SiO₂ (silicon dioxide) in No. 141, pressure: 8 GPa | PET-OMAD-S+D3(BJ) (machine-learned potential) | volume per atom: 8 Å^3/atom; vs expt.: SiO2 (P3221) at ambient pressure: volume 12.56 Å³/atom (diffraction)
Co₂BaNaF₇ in No. 74 | PBE+U | maximum spin magnetic moment on a single atom: 2.790 μB
zinc blende gallium(III) nitride in No. 216 | DFT (LDA) | formation energy per atom: -0.8 eV per atom; vs expt.: GaN (P63mc): formation enthalpy -37.7 kcal/mol (standard heat of formation extracted from N2 equilibrium pressure curve, equilibrium N2 pressure)
SnZn₂GeO₆ in No. 146, -1.5% equibiaxial strain in (0001) | SevenNet-l3i5 (machine-learned potential) | total energy per atom referenced to zero strain: 5.731 meV per atom | mean in-plane stress (negative in compression): -5.720 GPa
Ni₂PdCoSi₈ in No. 8, +1.6% equibiaxial strain in (010) | DFT-r2SCAN | a-axis lattice constant: 12.98 Å | cell length b: 3.778 Å | c-axis lattice parameter: 6.805 Å | mass density: 5.116 g/cm^3 | nearest-neighbor distance averaged over all atoms: 2.335 Å | shortest Si nearest-neighbour distance: 2.312 Å
NbHfSrPbO₆ in No. 216 | DFT-PBEsol | mass density: 8.150 g/cm^3 | nearest-neighbor distance averaged over all atoms: 2.183 Å | a-axis lattice constant: 8.142 Å | ⟨d⟩ from the Nb site to its 6 NNs: 2.000 Å
Zn₄MgSSe₄ in No. 44 | PBE+D3(BJ) | directionally averaged hole effective mass (harmonic mean): 0.304 mₑ
Sn5Se4Te in C2/m, at 0.5 GPa | DFT-r2SCAN | volume per atom: 28 Å^3/atom